## ordered Ge0.125Si0.875C [P-4m2, No. 115]
r2SCAN meta-GGA results
modulus of rigidity: 197 GPa
Young's modulus: 457 GPa

## SrHgB2O5 [P-1, No. 2]
r2SCAN meta-GGA results
modulus of rigidity: 23 GPa
Young's modulus: 60 GPa

## Nb4N5 [I4/m, No. 87]
r2SCAN meta-GGA results
modulus of rigidity: 172 GPa
Young's modulus: 431 GPa

## CaTa2O4 [Pbcm, No. 57]
r2SCAN meta-GGA results
modulus of rigidity: 76 GPa
Young's modulus: 199 GPa

## Ti4O7 [P1]
r2SCAN+U results
modulus of rigidity: 81 GPa
Young's modulus: 213 GPa

## NaIrSe2 [Fd-3m, No. 227]
r2SCAN+rVV10 results
modulus of rigidity: 43 GPa
Young's modulus: 109 GPa

## Ni17O4(AsO6)2(AsO4)4 [P2/m, No. 10]
r2SCAN+U results
modulus of rigidity: 79 GPa
Young's modulus: 203 GPa

## V2MnOs [Fm-3m, No. 225]
r2SCAN meta-GGA results
modulus of rigidity: 107 GPa
Young's modulus: 266 GPa

## C15 TaV2
r2SCAN+rVV10 results
modulus of rigidity: 32 GPa
Young's modulus: 93 GPa
measured: shear modulus 47.8 GPa (10 K, resonant ultrasound spectroscopy); TaV2 (alloy, Im-3m): Young's modulus 143.8 GPa (295 K, resonant ultrasound spectroscopy)

## yttrium borate [R-3c, No. 167]
DFT (PBEsol) results
modulus of rigidity: 57 GPa
Young's modulus: 150 GPa

## CaCeN2 [I41/amd, No. 141]
r2SCAN meta-GGA results
modulus of rigidity: 68 GPa
Young's modulus: 173 GPa

## TlGaAl2S5 [Pna21, No. 33]
r2SCAN meta-GGA results
modulus of rigidity: 19 GPa
Young's modulus: 47 GPa

## LiMn2B7 [Pm, No. 6]
r2SCAN meta-GGA results
modulus of rigidity: 144 GPa
Young's modulus: 356 GPa

## GdAlNb2O6 [C2]
r2SCAN meta-GGA results
modulus of rigidity: 101 GPa
Young's modulus: 252 GPa

## CdPt3O4 [Pm-3n]
DFT (PBEsol) results
modulus of rigidity: 46 GPa
Young's modulus: 130 GPa

## HfTiTaMo [F-43m, No. 216]
r2SCAN meta-GGA results
modulus of rigidity: 23 GPa
Young's modulus: 66 GPa

## Zn11SiSb10 [P1]
r2SCAN meta-GGA results
modulus of rigidity: 36 GPa
Young's modulus: 89 GPa

## Ca4HoAl15 [R-3m, No. 166]
r2SCAN meta-GGA results
modulus of rigidity: 63 GPa
Young's modulus: 144 GPa

## Mg4NiO5 [P-3m1, No. 164]
r2SCAN+U results
modulus of rigidity: 129 GPa
Young's modulus: 310 GPa

## Ag2GeS3 [Cmc21]
r2SCAN meta-GGA results
modulus of rigidity: 14 GPa
Young's modulus: 40 GPa

## Rb3Ca2VW2O12 [C2/c, No. 15]
r2SCAN meta-GGA results
modulus of rigidity: 25 GPa
Young's modulus: 61 GPa

## Bi2CuFeO6 [R3, No. 146]
r2SCAN+U results
modulus of rigidity: 57 GPa
Young's modulus: 147 GPa

## K4Ba3Bi7O21 [P4/mmm, No. 123]
r2SCAN+rVV10 results
modulus of rigidity: 77 GPa
Young's modulus: 191 GPa

## LiGa2Al4SnAs7 [R3m, No. 160]
r2SCAN meta-GGA results
modulus of rigidity: 32 GPa
Young's modulus: 80 GPa